First-principles data

Crystal & Space group & Case & Functional & Remark & Calculated electronic band gap [eV] & measured \\
\hline
trigonal Hg2ZnTe3 & P3m1, no. 156 & - & DFT-HSE06 & - & 0.42 & - \\
BaUTe4 & C2/m & (100) surface, 6.1 Å film & PBEsol+SOC & - & 0.00 & - \\
fergusonite LuNbO4 & - & (1 1 0) slab, 14.0 Å slab & sX-LDA & - & 5.01 & - \\
orthorhombic Ta3WMo2 & Cmmm, no. 65 & (1 0 0) slab, 4.6 Å slab & DFT-PBEsol & - & 0.00 & - \\
tetragonal Hf2RuSi2 & P4/mbm, no. 127 & - & DFT-PBEsol & - & 0.00 & - \\
Mg2Sc2MnS6 & C2/m & - & optPBE-vdW & - & 0.60 & - \\
monoclinic Ti8V4PdAu3 & Cm, no. 8 & - & DFT-HSE06 & - & 0.00 & - \\
orthorhombic Cs2HgTe2 & Ibam, no. 72 & - & PBEsol+D3 & - & 1.52 & - \\
Ba3MgGe2 & Ibam & - & DFT-r2SCAN & - & 0.27 & - \\
B11 TiAu & - & - & MS-B86bl & - & 0.00 & - \\
monoclinic CrFe2Pd8 & C2/m, no. 12 & (0 0 1) slab, 11.6 Å slab & HISS & not the ground state & 0.00 & - \\
tetragonal FePd2Zn & P4/mmm, no. 123 & (1 1 0) slab, 5.9 Å slab & DFT-HSE06 & - & 0.00 & - \\
orthorhombic FrPbBi & Imm2, no. 44 & (0 1 0) slab, 10.8 Å slab & DFT-HSE06 & - & 0.93 & - \\
AgZnGaTe3 & Cm & (010) surface, 8.7 Å film & DFT-HSE06 & - & 2.19 & - \\
monoclinic ordered InAs0.5Sb0.5 & C2/m, no. 12 & (1 0 0) slab, 13.5 Å slab & r2SCAN+SOC & - & 0.00 & InAs0.5Sb0.5 (alloy, zinc blende, F-43m): band gap 0.11 eV (film, 5 K, magneto-infrared transmission) \\
orthorhombic Ta11Ru & Immm, no. 71 & - & DFT-HSE06 & - & 0.00 & - \\
rhombohedral PdSnSe2 & R-3m, no. 166 & (11-20) slab, 3.9 Å slab & DFT-HSE06 & - & 0.00 & - \\
tetragonal La4Fe2AlGaC2 & I4/mmm, no. 139 & - & DFT-HSE06 & - & 0.00 & - \\
monoclinic CaTi2WO8 & C2/m, no. 12 & (1 0 0) slab, 10.5 Å slab & DFT (LDA) & - & 1.74 & - \\
tetragonal Y4SbP2Bi & P4/mmm, no. 123 & - & DFT-PBEsol & - & 0.00 & - \\
rhombohedral BaTiF6 & R-3m, no. 166 & (11-20) slab, 14.8 Å slab & HISS+SOC & - & 7.83 & - \\
monoclinic InAlTe3 & P21/c, no. 14 & (0 1 0) slab, 16.2 Å slab & HSE12+SOC & doubtful: the cells may differ in a second way, such as a distortion that only some of them made, so their differences needn't come from the stated change & 1.64 & - \\
Ca6Pt5Ag & - & (010) film, about 7 Å thick ({110} on the underlying cubic axes), with Mg for the outermost Ca & DFT-HSE06 & - & 0.00 & - \\
tetragonal YFe4Si2 & P42/mnm, no. 136 & - & MS-B86bl & - & 0.00 & - \\
orthorhombic Pd8CuSi2 & Immm, no. 71 & - & DFT-PBEsol & - & 0.00 & - \\
orthorhombic In3As2Sb & Cmc21, no. 36 & - & HISS & - & 0.38 & - \\
NbNiAs & - & (100)-oriented film, thickness of about 9 Å, with substitution of the outermost As by P & HISS+SOC & - & 0.00 & - \\
monoclinic Y2PbTe4 & C2/m, no. 12 & - & DFT-PBEsol & - & 0.59 & - \\
tetragonal CrIr2Rh & I-4m2, no. 119 & (1 0 0) slab, 7.5 Å slab & PBEsol+DMFT & - & 0.00 & - \\
hexagonal WTe2 & P-6m2, no. 187 & atomically thin sheet, 2-layer & DFT-r2SCAN & - & 1.17 & WTe2 (1T', 6-layer polytype): band gap 0.06 eV (quantum spin Hall monolayer on bilayer graphene/6H-SiC, ARPES) \\
triclinic Fe2Sn13 & P-1, no. 2 & - & DFT-HSE06 & - & 0.00 & - \\
Co2Pd3Ni & P3m1 & (11-20) surface, 7.9 Å film & DFT-HSE06 & - & 0.00 & - \\